Debye temperature, by material and method

### C15 ZrFe2
| source | value | notes |
|---|---|---|
| EAM (force field) | 489.1 K | calculated |
| SevenNet-0 (machine-learned potential) | 361.7 K | calculated |
| PBEsol | 420.1 K | calculated |
| r2SCAN | 450 K | calculated |
| experiment | 432 K | polycrystal, from elastic constants, from sound velocities |

### cubic Mg2Si
| source | value | notes |
|---|---|---|
| r2SCAN+SOC | 600.3 K | calculated |
| PBE | 567 K | calculated |
| r2SCAN | 598.6 K | calculated |
| PBEsol | 569.3 K | calculated |
| LDA | 582.1 K | calculated |
| HSEsol | 594 K | calculated |
| PBE0 | 595 K | calculated |
| HSE06 | 591 K | calculated |
| experiment | 578 K | from elastic constants, from measured elastic constants |

### filled skutterudite LaRu4As12 (Im-3)
| source | value | notes |
|---|---|---|
| PBE | 387.9 K | calculated |
| r2SCAN | 410 K | calculated |
| PET-OMAD-S (machine-learned potential) | 396.4 K | calculated |
| experiment | 355 K | polycrystal, calorimetric, relaxation calorimetry |

### ZrB12 (Fm-3m)
| source | value | notes |
|---|---|---|
| r2SCAN | 1275 K | calculated |
| experiment | 970 K | cubic dodecaboride (UB12 type), single crystal, 0 K, calorimetric, relaxation calorimetry |
| experiment | 300 K | UB12 type, single crystal, Bloch-Grüneisen resistivity fit |